hcp Au [P63/mmc] was studied in PET-OMat-S (machine-learned potential), where its cell volume per atom equals 18 Å³/atom. In experiments on it, the volume is 17.77 Å³/atom (diffraction). RbLaCl4 [R-3m] was studied in PBE+D3(BJ), where its cell volume per atom equals 31 Å³/atom.